{"compound": "trigonal ordered Ga0.5Al0.5N", "space_group": "P3m1, #156", "method": "r2SCAN+rVV10", "G [GPa]": 122, "Young's modulus (Y) [GPa]": 306}
{"compound": "cubic dicalcium germanide", "method": "r2SCAN+rVV10", "mean atomic volume [Å³/atom]": 30.3, "measured": "Ca2Ge (P63mc): volume 31.39 Å³/atom (diffraction)"}
{"compound": "tetragonal ordered Mg0.4Cd0.6Se0.2S0.8", "space_group": "I-4m2, #119", "method": "r2SCAN meta-GGA", "max. principal κL (300 K, BTE, r2SCAN) [W m⁻¹ K⁻¹]": 8.60}
{"compound": "orthorhombic Ru2Ir", "space_group": "Cmcm, #63", "method": "r2SCAN, with independent particles", "imaginary refractive index k of the film at 365 nm": 4.99, "real part of the film's complex refractive index at 365 nm": 2.81}
{"compound": "γ-magnesium dihydride", "space_group": "Pbcn, #60", "method": "r2SCAN+rVV10", "incompressibility [GPa]": 52, "measured": "bulk modulus 44 GPa (295 K)"}
{"compound": "Sc3MgAu4", "space_group": "R-3m", "system": "(11-20) surface", "method": "r2SCAN meta-GGA", "work function Φ [eV]": 3.77}
{"compound": "TlICl4", "space_group": "I4/mcm", "system": "(001) surface", "method": "r2SCAN meta-GGA", "E_surf [J/m^2]": 0.05}
{"compound": "monoclinic Sr2GaGeP", "space_group": "P2_1/m, #11", "method": "HSE06 hybrid DFT", "calculated energy band gap [eV]": 0.39}
{"compound": "Er5Si3", "space_group": "P63/mcm", "method": "r2SCAN meta-GGA", "ΔEf [eV atom⁻¹]": -0.79}
{"compound": "triclinic Li5Ni3Ti2O10", "space_group": "P-1, #2", "system": "temperature: 300", "method": "HSE06 hybrid DFT", "HSE06-BTE ratio of four-phonon to total scattering for heat-conducting modes at T = 300 K [%]": 9.3, "phonon mean free path at 50% cumulative lattice thermal conductivity at 300 K (BTE, HSE06) [nm]": 30.7}
{"compound": "monoclinic Ba7Cu5", "space_group": "C2/m, #12", "method": "r2SCAN meta-GGA", "ΔEf [eV atom⁻¹]": 0.11}
{"compound": "orthorhombic CsNdZnTe3", "space_group": "Cmcm, #63", "method": "HSE06 hybrid DFT", "remark": "4f levels left out", "calculated min. direct gap [eV]": 2.06}
{"compound": "rhombohedral YAlCO", "space_group": "R-3m, #166", "method": "a calculation of effective masses (r2SCAN on HSE06's structure, without spin-orbit coupling)", "electron DOS mass [m₀]": 1.53, "m*_DOS,h [m₀]": 1.81, "⟨mh*⟩ [m₀]": 0.62, "minimum interband spacing to the next-higher band over near-edge electron states [eV]": 1.69, "m*e along the lightest axis [m₀]": 0.29, "heaviest principal electron mass [m₀]": 3.48}
{"compound": "tetragonal Ho5PS4", "space_group": "I4/m, #87", "method": "Meep, on r2SCAN", "wire-grid extinction ratio (ER) at λ = 365 nm [dB]": 6.2, "365 nm transmittance as a wire-grid polarizer [%]": 76}
{"compound": "rhombohedral LiMn3I8", "space_group": "R-3m, #166", "method": "HSE06 hybrid DFT", "calculated energy band gap [eV]": 0.00}
{"compound": "Cs2S3", "space_group": "Cmc21", "system": "(001) surface", "method": "r2SCAN+rVV10", "E_surf [J/m^2]": 0.25}
{"compound": "tetragonal SrCu2O2", "space_group": "I4_1/amd, #141", "method": "r2SCAN meta-GGA", "electron-phonon coupling strength calculated with r2SCAN for 0.05 added electrons per atom": 1.25, "r2SCAN logarithmically averaged phonon energy ħω_log with 0.05 added electrons per atom [meV]": 5.7, "r2SCAN superconducting transition temperature from anisotropic theory with 0.05 added electrons per atom [K]": 6.4, "Tc at 0.05 e/atom electron doping (r2SCAN) [K]": 5.9}
{"compound": "orthorhombic LaCuGe2", "space_group": "Cmcm, #63", "system": "(131) face", "method": "r2SCAN meta-GGA", "E_surf [J/m^2]": 0.91}
{"compound": "tetragonal Th2Sb3Se", "space_group": "P4mm, #99", "method": "r2SCAN meta-GGA", "mean atomic volume [Å³/atom]": 28.5}
{"compound": "hexagonal NbVInC", "space_group": "P6_3mc, #186", "system": "(10-11) face", "method": "DFT (PBEsol)", "E_surf [J/m^2]": 2.13}
{"compound": "tetragonal AgAlTe2 (silver aluminium telluride)", "space_group": "I-42d, #122", "method": "Boltzmann equation in r2SCAN", "proportion of κL due to wave-like phonon tunnelling at 300 K (Boltzmann equation, r2SCAN) [%]": 4.97, "anisotropy factor κ_lat(max)/κ_lat(min) at T = 300 K from the BTE with the r2SCAN meta-GGA": 1.05, "lattice contribution to the thermal conductivity along the least conducting axis at 300 K, calculated by solving the BTE with the r²SCAN functional [W m⁻¹ K⁻¹]": 1.56, "mean phonon Γ/ω at 300 K (r2SCAN BTE) [%]": 2.55, "Tr(κL)/3 at 300 K from DFT (r2SCAN) and the Boltzmann transport equation [W m⁻¹ K⁻¹]": 1.61, "mean phonon thermal conductivity κph at 300 K and 20 nm grain size calculated with the r2SCAN functional [W m⁻¹ K⁻¹]": 0.613}
{"compound": "ZrNb2AlC2", "space_group": "P63/mmc", "method": "r2SCAN meta-GGA", "total magnetic moment per atom [μ_B/atom]": 0.00}
{"compound": "triclinic Ni2AuTeO6", "space_group": "P1, #1", "method": "r2SCAN+U", "maximum local magnetic moment [Bohr magnetons]": 1.69, "Js [T]": 0.00, "energy of the lowest non-ferromagnetic order relative to the ferromagnetic state [meV per magnetic atom]": -21}
{"compound": "Ca2CuIn3", "space_group": "Cm", "method": "r2SCAN meta-GGA", "electrical resistivity of a square nanowire 8 nm wide at 300 K (r2SCAN, with any SOC correction) [μΩ·cm]": 41.0, "electron transport relaxation time τtr at 300 K (Drude model, r2SCAN, incl. any SOC correction) [fs]": 10.8, "electrical resistivity due to phonon scattering at 77 K in the Ziman approximation, using r2SCAN with any correction for spin-orbit interaction [μΩ·cm]": 5.68, "r2SCAN plasma energy including any spin-orbit correction [eV]": 4.00, "(1/ρ)(dρ/dT) of the phonon-limited resistivity at 300 K in r2SCAN with any SOC correction [% per K]": 0.347, "maximum-to-minimum directional resistivity ratio from r2SCAN with any spin-orbit coupling correction": 1.72}